DFT-PBE gives a 2D slab of Mo3SeS5 (remark: doubtful) a valence band maximum below the vacuum level of 5.95 eV.
DFT-PBEsol gives trigonal AlGaN2(11-20) in P3m1, trigonal (6.3 Å thick) a valence band maximum below the vacuum level of 5.89 eV.
HSE06@PBE gives a 2D slab of monoclinic BiSbS3 in P2_1/m, monoclinic (1 ML) a valence band maximum below the vacuum level of 6.26 eV.
HSE06@PBE gives a 2D slab of rhombohedral BiSbSeTe2 in R3m, rhombohedral (3-layer) (remark: doubtful) a valence band maximum below the vacuum level of 5.02 eV.
HSE06@PBE predicts that orthorhombic Cd3SSe2(100) in Imm2, orthorhombic (4.3 Å thick) has a valence band maximum below the vacuum level of 6.41 eV.
DFT (LDA) gives a sheet of orthorhombic Sb2Se3 in Pnma (2 layers) a valence band maximum below the vacuum level of 5.39 eV. As measured, Sb2Se3 (orthorhombic, Pbnm setting, Pnma) has an ionisation energy of 5.13 eV ((100) face, XPS valence band edge and secondary electron cut-off).
HSE06@PBE gives a 2D slab of rhombohedral InGaSSe in R3m, rhombohedral (2-layer) (remark: doubtful) a valence band maximum below the vacuum level of 6.59 eV.
DFT-PBEsol gives rhombohedral Mg2Zn3S5(11-20) in R3m, rhombohedral (7.7 Å thick) a valence band maximum below the vacuum level of 6.19 eV.